Calculations on HfTaC$_2$ (P4/mmm, tetragonal) with DFT (PBEsol) (remark: without LO-TO splitting) yield an ω$_{max}$(Γ) of 645 1/cm. Calculations on LuAuGe (P6$_3$mc, hexagonal) with DFT (PBEsol) yield a V/N of 19.5 A^3/atom. Measurements on LuAuGe (P63mc) find a volume of 19.68 Å³/atom (diffraction). With MACE-MPA-0 (machine-learned potential), we obtain for Ti$_2$CuGa (I4/mmm, tetragonal) an elastic stiffness c44 of 89.60 GPa, a ν$_H$ of 0.313, an aggregate compressional wave velocity V$_P$ of 5.219 km/s, a v$_t$ (polycrystal) of 2.725 km/s and a Debye temperature from elastic constants of 366.7 K. Calculations on rock-salt PbSe (Fm-3m) (+4.5% uniaxial strain along [001]) with SCAN yield a V/N of 30.1 A^3/atom. Experiment gives unstrained PbSe (Fm-3m) a volume of 28.45 Å³/atom (120 K, diffraction). With DFT (PBEsol), we obtain for gallium nitride (GaN) (-2.25% biaxial strain parallel to (0001)) an E(ε) − E(0) of 16.33 meV atom⁻¹ and an average of the two in-plane principal stresses (tension taken as positive) of -10.46 GPa. Calculations on rock-salt RbF (Fm-3m) (at 3 GPa) with DFT (PBE) (remark: without LO-TO splitting) yield an ω$_{max}$(Γ) of 172 1/cm. In the lab, RbF (Fm-3m) at ambient pressure shows a highest zone-centre phonon of 156 cm⁻¹ (far-infrared reflection). With PET-OMAD-S+D3(BJ) (machine-learned potential), we obtain for zinc blende ZnO (-1% biaxial strain parallel to (001)) an E(ε) − E(0) of 0.652 meV atom⁻¹ and an average of the two in-plane principal stresses (tension taken as positive) of -0.938 GPa. Calculations on rhombohedral perovskite LAO (under 3 GPa pressure) with r2SCAN meta-GGA yield a V/N of 10.7 A^3/atom. Experiment gives LaAlO3 (R-3c) at ambient pressure a volume of 11.05 Å³/atom (diffraction).